We ran HSE on SrAs2O6 (P-31m, trigonal) and found that its calculated least direct gap is 5.95 eV. We ran HSE on AgHg2BS4 (Pmn21) and found that its calculated least direct gap is 1.70 eV. When Ag2MnSiS4 (I-4, tetragonal) is calculated with HSE, the calculated least direct gap is 3.08 eV and the calculated band gap with spin-orbit coupling is 2.88 eV. We ran HSE on RbTbS2 (R-3m, rhombohedral) (remark: 4f levels left out) and found that its calculated least direct gap is 3.91 eV. When Nd3NSe3 (Pnma) is calculated with HSE (remark: 4f levels left out), the calculated least direct gap is 1.70 eV and the calculated band gap with spin-orbit coupling is 1.64 eV. We ran r²SCAN on Cu2MgGeSeS3 (Cm) and found that its calculated least direct gap is 0.97 eV. When Bi2WO6 (Aea2) is calculated with HSEsol, the calculated least direct gap is 3.21 eV, the calculated band gap with spin-orbit coupling is 3.20 eV, the density is 9.51 g/cm³ and the energy above competing phases is -42 meV/atom. Experiment gives Bi2WO6 (Pca21) a density of 9.5 g/cm³. When Na3ScBr6 (P2_1/c, monoclinic) is calculated with HSE, the calculated least direct gap is 4.67 eV, the calculated band gap with spin-orbit coupling is 4.50 eV, the density is 3.43 g/cm³ and the energy above competing phases is 17 meV/atom. When YSb3S6 (P21/m) is calculated with HSE, the calculated least direct gap is 1.56 eV. When SO2F2 (P41212) is calculated with HSE, the calculated least direct gap is 8.39 eV. We ran HSE on SrCu2S2 (I4_1/amd, tetragonal) and found that its calculated least direct gap is 3.07 eV and its calculated band gap with spin-orbit coupling is 3.06 eV. When Li2CdSnS4 (Pmn2_1, orthorhombic) is calculated with HSE, the calculated least direct gap is 3.09 eV, the density is 3.39 g/cm³ and the energy above competing phases is -11 meV/atom. As measured, Li2CdSnS4 (Pmn21) has a band gap of 3.26 eV (orthorhombic). When KNO2 (P21/c) is calculated with HSE, the calculated least direct gap is 4.56 eV. When InGa3Te4 (P6_3mc, hexagonal) is calculated with HSE, the calculated least direct gap is 1.19 eV. When KCuTe (P63/mmc) is calculated with HSE, the calculated least direct gap is 1.75 eV. When MnV4O12 (C2, monoclinic) is calculated with r²SCAN+U, the calculated least direct gap is 1.85 eV. We ran HSE on La4O4Se3 (Amm2) and found that its calculated least direct gap is 2.24 eV. In the lab, it shows a band gap of 1.9 eV (powder, diffuse reflectance). We ran HSE on Ca3GaN3 (P6_3/m, hexagonal) and found that its calculated least direct gap is 2.14 eV. We ran HSE on trirutile magnesium antimonate and found that its calculated least direct gap is 3.30 eV, its calculated band gap with spin-orbit coupling is 3.31 eV, its density is 6.02 g/cm³ and its energy above competing phases is -141 meV/atom. Experiment gives it an optical gap of 4.3 eV (powder, optical) and a density of 5.99 g/cm³ (byströmite, calculated from X-ray cell). We ran HSE on LaAsO4 (lanthanum arsenate) (I4_1/amd, tetragonal) and found that its calculated least direct gap is 6.13 eV. We ran HSE on Mg2Al2S5 (P-3m1, trigonal) and found that its calculated least direct gap is 3.19 eV. We ran HSE on KAlTe2 (I4/mcm, tetragonal) and found that its calculated least direct gap is 2.59 eV, its calculated band gap with spin-orbit coupling is 2.33 eV, its density is 4.06 g/cm³ and its energy above competing phases is 11 meV/atom. We ran HSE on Ag2CdSnS4 (Pmn2_1, orthorhombic) and found that its calculated least direct gap is 1.40 eV. We ran HSE on Cd4TeSe3 (Pmm2, orthorhombic) and found that its calculated least direct gap is 1.28 eV and its calculated band gap with spin-orbit coupling is 1.14 eV. We ran HSE on AgZn2InTe4 (I-42m, tetragonal) and found that its calculated least direct gap is 1.52 eV. When LaCu3Se3 (P-31m, trigonal) is calculated with HSE, the calculated least direct gap is 2.13 eV, the calculated band gap with spin-orbit coupling is 1.90 eV, the density is 6.24 g/cm³ and the energy above competing phases is -8 meV/atom. When rhombohedral cadmium titanate is calculated with HSE, the calculated least direct gap is 4.75 eV, the density is 5.87 g/cm³ and the energy above competing phases is -20 meV/atom. In the lab, CdTiO3 (R-3) shows a density of 5.8 g/cm³ (ilmenite). In the lab, CdTiO3 (R-3) shows a band gap of 4.0 eV (film, 151.04 nm, UV-Vis transmission). We ran r²SCANh on TiSb12O20 (I23, cubic) and found that its calculated least direct gap is 3.75 eV, its calculated band gap with spin-orbit coupling is 3.39 eV, its density is 6.13 g/cm³ and its energy above competing phases is 99 meV/atom. When Li2PdO3 (C2/m) is calculated with HSE, the calculated least direct gap is 3.52 eV, the calculated band gap with spin-orbit coupling is 3.30 eV, the density is 5.22 g/cm³ and the energy above competing phases is -70 meV/atom. In experiments on Li2PdO3 (C2/m), the band gap is 2.29 eV (UV-vis diffuse reflectance). We ran HSE on luzonite-type InGa3P4 and found that its calculated least direct gap is 2.05 eV. We ran HSE06+D3 on Zn3WN4 (Pmn21) and found that its calculated least direct gap is 4.18 eV, its density is 7.56 g/cm³ and its energy above competing phases is -88 meV/atom. When MnIrO4 (I4_1md, tetragonal) is calculated with HSE, the calculated least direct gap is 1.56 eV.